{"compound": "Li3PbC2", "space_group": "Imm2", "method": "PBE", "ρ_calc [g/cc]": 4.038, "average distance from each atom to its closest neighbor [Å]": 1.949, "unit-cell parameter a [Å]": 3.951, "cell length b [Å]": 5.444, "unit cell dimension c [Å]": 19.28, "Pb-site bond distance averaged over the first neighbor shell [Å]": 2.116}
{"compound": "Ta2NbCN2", "space_group": "Cm", "system": "Cm order with 44% unlike pairs", "method": "PBE", "ρ_calc [g/cc]": 11.61, "average distance from each atom to its closest neighbor [Å]": 2.095, "unit-cell parameter a [Å]": 10.52, "cell length b [Å]": 5.878, "unit cell dimension c [Å]": 5.299, "β angle of the conventional unit cell [deg]": 120.2}
{"compound": "NbAsI", "space_group": "P-6m2", "method": "rev-vdW-DF2", "ρ_calc [g/cc]": 6.953, "average distance from each atom to its closest neighbor [Å]": 2.734, "unit-cell parameter a [Å]": 3.506, "unit cell dimension c [Å]": 13.22, "average nearest-neighbor distance at the 4-coordinate As site [Å]": 2.815}
{"compound": "ZrMoN2", "space_group": "P-3m1", "method": "PBEsol", "ρ_calc [g/cc]": 8.255, "average distance from each atom to its closest neighbor [Å]": 2.205, "unit-cell parameter a [Å]": 2.934, "unit cell dimension c [Å]": 5.805, "average nearest-neighbor distance at the 6-coordinate Zr site [Å]": 2.285}
{"compound": "Na6SbBi", "space_group": "P-6m2", "method": "PBEsol", "ρ_calc [g/cc]": 3.285, "average distance from each atom to its closest neighbor [Å]": 3.120, "unit-cell parameter a [Å]": 5.359, "unit cell dimension c [Å]": 9.526, "average nearest-neighbor distance at the 11-coordinate Sb site [Å]": 3.309}
{"compound": "CoMn3Te4", "space_group": "P-3m1", "method": "PBE", "remark": "not the ground state", "ρ_calc [g/cc]": 7.160, "average distance from each atom to its closest neighbor [Å]": 2.749, "unit-cell parameter a [Å]": 4.177, "unit cell dimension c [Å]": 11.27, "average nearest-neighbor distance at the 8-coordinate Co site [Å]": 2.707}
{"compound": "MgS", "space_group": "P4/nmm", "system": "at 2 GPa", "method": "PBEsol", "ρ_calc [g/cc]": 2.528, "average distance from each atom to its closest neighbor [Å]": 2.478, "average nearest-neighbor distance at the 8-coordinate Mg site [Å]": 2.805, "expt.": "MgS (Fm-3m) at ambient pressure: density 2.66 g/cm³ (calculated from X-ray cell)"}
{"compound": "CdB2I8", "space_group": "P-3m1", "method": "PBE+D3(BJ)", "ρ_calc [g/cc]": 4.292, "average distance from each atom to its closest neighbor [Å]": 2.315, "unit-cell parameter a [Å]": 7.604, "unit cell dimension c [Å]": 8.880, "average nearest-neighbor distance at the 6-coordinate Cd site [Å]": 3.053}
{"compound": "elpasolite Rb2KInF6", "system": "+2.4% biaxial strain in the (001) plane", "method": "r²SCAN", "ρ_calc [g/cc]": 3.683, "average distance from each atom to its closest neighbor [Å]": 2.358, "minimum first-shell distance around In [Å]": 2.066, "longest In bond length in the first coordination shell [Å]": 2.097, "strain component in the direction normal to (001) [%]": -0.695}
{"compound": "NbPI", "space_group": "P3m1", "method": "PBE+D3(BJ)", "ρ_calc [g/cc]": 6.354, "average distance from each atom to its closest neighbor [Å]": 2.606, "unit-cell parameter a [Å]": 3.526, "unit cell dimension c [Å]": 6.087, "average nearest-neighbor distance at the 3-coordinate P site [Å]": 2.469}
{"compound": "PbSi9", "space_group": "R3m", "method": "PBE", "ρ_calc [g/cc]": 3.457, "average distance from each atom to its closest neighbor [Å]": 2.390, "unit-cell parameter a [Å]": 3.951, "unit cell dimension c [Å]": 49.02, "average nearest-neighbor distance at the 4-coordinate Pb site [Å]": 2.611}
{"compound": "Sc2TiAlO6", "space_group": "P4/mmm", "method": "PBEsol", "ρ_calc [g/cc]": 4.239, "average distance from each atom to its closest neighbor [Å]": 1.989, "unit-cell parameter a [Å]": 5.230, "unit cell dimension c [Å]": 3.734, "average nearest-neighbor distance at the 12-coordinate Sc site [Å]": 2.624}
{"compound": "Ga4Al3As7", "space_group": "R3m", "system": "R3m order with 43% unlike pairs", "method": "PBEsol", "ρ_calc [g/cc]": 4.601, "average distance from each atom to its closest neighbor [Å]": 2.454, "unit-cell parameter a [Å]": 4.011, "unit cell dimension c [Å]": 68.72}
{"compound": "Ga4P3Bi", "space_group": "P-4m2", "method": "PBE", "ρ_calc [g/cc]": 5.122, "average distance from each atom to its closest neighbor [Å]": 2.453, "unit-cell parameter a [Å]": 4.039, "unit cell dimension c [Å]": 11.54, "average nearest-neighbor distance at the 4-coordinate P site [Å]": 2.421}
{"compound": "NbTiIr4", "space_group": "F-43m", "method": "PBEsol", "ρ_calc [g/cc]": 16.08, "average distance from each atom to its closest neighbor [Å]": 2.694, "unit-cell parameter a [Å]": 7.215, "average nearest-neighbor distance at the 16-coordinate Nb site [Å]": 3.025}
{"compound": "BaCdAsF", "space_group": "P4/nmm", "method": "PBEsol", "ρ_calc [g/cc]": 6.325, "average distance from each atom to its closest neighbor [Å]": 2.698, "unit-cell parameter a [Å]": 4.379, "unit cell dimension c [Å]": 9.411, "average nearest-neighbor distance at the 4-coordinate As site [Å]": 2.767, "expt.": "a = 4.401 Å (powder)"}
{"compound": "FePt2Co", "space_group": "Pmmm", "method": "PBEsol", "ρ_calc [g/cc]": 15.90, "average distance from each atom to its closest neighbor [Å]": 2.637, "unit-cell parameter a [Å]": 2.672, "cell length b [Å]": 3.685, "unit cell dimension c [Å]": 5.357, "average nearest-neighbor distance at the 12-coordinate Co site [Å]": 2.648}
{"compound": "Ba2Sn3", "space_group": "Immm", "method": "PBEsol", "ρ_calc [g/cc]": 6.065, "average distance from each atom to its closest neighbor [Å]": 3.250, "unit-cell parameter a [Å]": 5.031, "cell length b [Å]": 6.535, "unit cell dimension c [Å]": 10.51, "Sn-site bond distance averaged over the first neighbor shell [Å]": 3.051}
{"compound": "hawleyite (CdS)", "method": "PBE", "ρ_calc [g/cc]": 4.597, "average distance from each atom to its closest neighbor [Å]": 2.569, "unit-cell parameter a [Å]": 5.932, "average nearest-neighbor distance at the 4-coordinate S site [Å]": 2.569, "expt.": "density 4.82 g/cm³ (cubic), a = 5.82 Å (zincblende, synthetic)"}
{"compound": "In2Al2As3P", "space_group": "Amm2", "method": "r²SCAN", "ρ_calc [g/cc]": 4.509, "average distance from each atom to its closest neighbor [Å]": 2.476}
{"compound": "H", "space_group": "P63/mmc", "method": "rev-vdW-DF2", "ρ_calc [g/cc]": 0.135, "average distance from each atom to its closest neighbor [Å]": 0.751, "shortest interatomic distance involving H [Å]": 0.751, "expt.": "H2 (solid, P63/mmc): density 0.088 g/cm³"}
{"compound": "VCoSi2", "space_group": "P4/mmm", "method": "PBEsol", "ρ_calc [g/cc]": 6.021, "average distance from each atom to its closest neighbor [Å]": 2.477, "unit-cell parameter a [Å]": 3.783, "unit cell dimension c [Å]": 3.200, "average nearest-neighbor distance at the 12-coordinate V site [Å]": 2.543}
{"compound": "SbNbBi2Cl2", "space_group": "P3m1", "method": "PBE+D3(BJ)", "ρ_calc [g/cc]": 8.008, "average distance from each atom to its closest neighbor [Å]": 2.869, "unit-cell parameter a [Å]": 3.321, "unit cell dimension c [Å]": 15.28, "average nearest-neighbor distance at the 3-coordinate Bi site [Å]": 3.192}
{"compound": "Ga2AlN2Sb", "space_group": "P3m1", "method": "PBE", "ρ_calc [g/cc]": 5.150, "average distance from each atom to its closest neighbor [Å]": 2.088, "unit-cell parameter a [Å]": 3.161, "unit cell dimension c [Å]": 11.78, "average nearest-neighbor distance at the 4-coordinate N site [Å]": 1.952}
{"compound": "HfPtSi", "space_group": "Pnma", "method": "PBE", "ρ_calc [g/cc]": 13.66, "average distance from each atom to its closest neighbor [Å]": 2.572, "unit-cell parameter a [Å]": 6.597, "cell length b [Å]": 3.908, "unit cell dimension c [Å]": 7.577, "average nearest-neighbor distance at the 15-coordinate Hf site [Å]": 3.052, "expt.": "a = 6.544, b = 3.88, c = 7.5 Å (X-ray diffraction, on the paper's own axes)"}
{"compound": "Mg4SSeTe2", "space_group": "P1", "method": "PBEsol", "ρ_calc [g/cc]": 3.381, "average distance from each atom to its closest neighbor [Å]": 2.570, "unit-cell parameter a [Å]": 8.208, "cell length b [Å]": 8.223, "unit cell dimension c [Å]": 8.670}
{"compound": "TiGe", "space_group": "Fm-3m", "method": "LDA", "ρ_calc [g/cc]": 6.130, "average distance from each atom to its closest neighbor [Å]": 2.537, "unit-cell parameter a [Å]": 5.073, "average nearest-neighbor distance at the 6-coordinate Ti site [Å]": 2.537, "expt.": "TiGe (orthorhombic, Pmm2): density 5.86 g/cm³"}
{"compound": "MgCd2SnO4", "space_group": "P3m1", "method": "r²SCAN", "ρ_calc [g/cc]": 5.656, "average distance from each atom to its closest neighbor [Å]": 2.125, "unit-cell parameter a [Å]": 3.489, "unit cell dimension c [Å]": 12.02, "average nearest-neighbor distance at the 4-coordinate Sn site [Å]": 2.329}
{"compound": "MgSn2O3", "space_group": "P3m1", "method": "PBE", "ρ_calc [g/cc]": 4.855, "average distance from each atom to its closest neighbor [Å]": 2.133, "unit-cell parameter a [Å]": 3.355, "unit cell dimension c [Å]": 10.87, "average nearest-neighbor distance at the 4-coordinate Sn site [Å]": 2.442}
{"compound": "TiReS2Se2", "space_group": "P-6m2", "method": "PBE+D3(BJ)", "ρ_calc [g/cc]": 6.588, "average distance from each atom to its closest neighbor [Å]": 2.467, "unit-cell parameter a [Å]": 3.329, "unit cell dimension c [Å]": 11.98, "average nearest-neighbor distance at the 6-coordinate Ti site [Å]": 2.530}
{"compound": "SiSn", "space_group": "F-43m", "method": "r²SCAN", "ρ_calc [g/cc]": 4.479, "average distance from each atom to its closest neighbor [Å]": 2.605, "unit-cell parameter a [Å]": 6.016, "shortest interatomic distance involving Sn [Å]": 2.605}
{"compound": "VTiN2", "space_group": "P-3m1", "method": "PBEsol", "ρ_calc [g/cc]": 5.789, "average distance from each atom to its closest neighbor [Å]": 2.084, "unit-cell parameter a [Å]": 2.834, "unit cell dimension c [Å]": 5.231, "average nearest-neighbor distance at the 6-coordinate Ti site [Å]": 2.117}